Simulation summary

formula; symmetry; system; functional; remark; result; expt.
MnI₂; No. 164; -; r2SCAN+D4; -; E_form -0.84 eV atom⁻¹; formation enthalpy = -0.857 eV/atom (298 K)
Sr2(VO)3(SeO3)5; Pnma; on the r2SCAN+U structure; LAK; -; calculated energy band gap 2.09 eV; -
orthorhombic FeGdO₃; -; -; LDA; -; calculated energy band gap 0.00 eV; band gap = 2.21 eV (powder, UV-vis absorption)
Bi₂Cs₃I₆Cl₃; No. 164; -; HSE06; -; calculated energy band gap 2.83 eV; band gap = 2.07 eV
NaCl-type LiBr; -; -; PBEsol; of the electrons alone, at long wavelengths; "refractive index n 1.89; birefringence Δn 0.000"; refractive index = 1.784 (at 589 nm, 298 K)
CuBaSeF; No. 129; -; PBE0; -; "lattice parameter a 4.236 Å; unit-cell edge length c 9.196 Å"; a = 4.239, c = 9.122 Å
GaTi₂; No. 194; -; r2SCAN+D4; -; net magnetic moment μ 0.25 μB/atom; -
Mn3O4; I41/amd; -; r2SCAN+D3; D3 may have made this false; E_form -2.12 eV atom⁻¹; formation enthalpy = -1387 kJ/mol (hausmannite, 298.15 K)
MgFe2O4; Imma; -; LAK; -; E_form -2.21 eV atom⁻¹; MgFe2O4 (α, cubic, Fd-3m): formation enthalpy = -1428 kJ/mol
magnetite (Fe₃O₄); -; -; B3LYP; -; calculated Eg^dir 1.05 eV; -
MgNaF₃; No. 62; -; BEEF-vdW; -; mean atomic volume 12.0 A^3/atom; volume = 11.16 Å³/atom (100 K, diffraction)
alpha-GeSe; No. 62; -; PBE+D3; D3 may have made this false; static εr 26.7; -